First-principles data

Hg₆Cu₂Nb in Immm; r²SCAN; maximum local moment m_max 0.47 Bohr magnetons; μ0M 0.00 T; abs(P(EF)) 0.00 %; energy by which FM order is favored over the best competing order -9 meV per magnetic atom
Ba₂O₆ in C2/m; r²SCAN; bulk modulus 60 GPa
Tm4Si2O7S3 in I41/amd; r²SCAN; cell volume per atom 13.9 Å3/atom; vs observed: volume 14.05 Å³/atom (diffraction)
alpha-quartz GeO2 in P3121; r²SCAN; calculated minimum direct energy gap 4.28 eV; vs observed: band gap 6.6 eV (hexagonal, quartz type)
RhBe in Pm-3m, (210) surface; r²SCAN; E_vac − EF 4.56 eV
spinel cadmium indium selenide; r2SCAN+rVV10; shallow-donor binding energy in the hydrogenic effective-mass approximation 5.0 meV; donor Bohr radius 100.3 Å; effective static dielectric constant seen by a point charge 14.2
copper germanate in P6̄2m; r2SCAN+U+rVV10; total magnetic moment per atom 0.00 μB/atom
Li4CaLaSbTe2Se in P3m1; G0W0 from r2SCAN (with r2SCAN's spin-orbit coupling added); minimum vertical band gap from one-shot GW with spin-orbit coupling 2.04 eV; lowest direct bandgap relative to the fundamental bandgap (one-shot GW with spin-orbit interaction) 0.58 eV
FeYB₂ in Pnma, (011) face; r²SCAN; surface energy γ 2.02 J m⁻²
Fe2P-type Pt₂Ge in P6̄2m, compare: structure; GGA-PBEsol; GGA-PBEsol atomic volume 15.21 Å3/atom; PBEsol formation energy -0.377 eV atom⁻¹
Zn₂MgAs₂ in P3̄m1, (0001) face; r²SCAN; surface energy γ 0.54 J m⁻²
TaHf₂O₅N in P2₁/c; HSE06; ΔEf -3.10 eV atom⁻¹
CaUB4C4 in P4/mnc; r²SCAN; calculated band gap 0.00 eV
Ti₉Zn₂CdHgN₈ in P2/m; r²SCAN; density ρ 6.81 g/cc; ΔE vs. competing phases 17 meV atom⁻¹; cohesive energy (E_coh) 5.56 eV atom⁻¹; D(EF) 0.45 per eV per atom
NiMnAl2O6 in R3, (10-17) surface; r2SCAN+U; surface energy γ 1.72 J m⁻²
Sn₃Ti₂HfB₂O₉N₂ in P3; r²SCAN; shear modulus G 24 GPa; Young's modulus 60 GPa
Nb₂S₃ in P6̄m2; r²SCAN; ΔEf -1.22 eV atom⁻¹
HfGaSe₃ in R3̄; r2SCAN+D4; cell volume per atom 25.0 Å3/atom
KVO3 in Pbcm; r2SCAN+U+rVV10; bulk modulus 37 GPa; vs observed: bulk modulus 84.7 GPa (single crystal, isothermal, linear P-V fit, single-crystal XRD)
tungsten trioxide in Pnma; HSE06; ΔEf -2.04 eV atom⁻¹; vs observed: WO3 (P21/c): formation enthalpy -2.184 eV/atom
Ni₆YGe₆ in P6/mmm; r²SCAN; total magnetic moment per atom 0.00 μB/atom
3R-silver nickelate; r²SCAN; density ρ 7.29 g/cc; ΔE vs. competing phases -43 meV atom⁻¹; cohesive energy (E_coh) 4.11 eV atom⁻¹; D(EF) 0.41 per eV per atom
Ti₂Ge₃N in P6₃/mmc; GGA-PBEsol; cell volume per atom 14.7 Å3/atom
TlAg₂P₂ in Cmcm; r²SCAN; density ρ 7.33 g/cc; ΔE vs. competing phases 69 meV atom⁻¹; D(EF) 0.34 per eV per atom